First-principles data

crystal & space group & case & method & result & observed \\
\hline
K1 Nb1 O3 & Pm-3m, No. 221 & - & PET-OMAD-S (machine-learned potential) & atomic volume 12.7 Å³/atom & K1 Nb1 O3 (P4mm): volume 12.98 Å³/atom (diffraction) \\
Ba4 O15 Sr1 V5 & P1, No. 1 & - & PBE+U & lattice parameter along the a axis 5.732 Å; unit-cell parameter b 5.739 Å; unit cell dimension c 11.73 Å & - \\
Al2 As2 Ga1 Sb1 & P3m1, No. 156 & - & r²SCAN & directionally averaged hole effective mass (harmonic mean) 0.190 m₀; polycrystalline shear modulus in the Voigt-Reuss-Hill approximation 39.83 GPa; polycrystalline Young's modulus (Hill) 99.34 GPa; c$_{11}$ 123.6 GPa; c$_{12}$ 37.39 GPa & - \\
SnZnTe2 & - & sheet, +1.5% biaxial strain in its plane & GGA-PBEsol & calculated lowest direct band-gap energy E$_{dir}$ 1.221 eV & - \\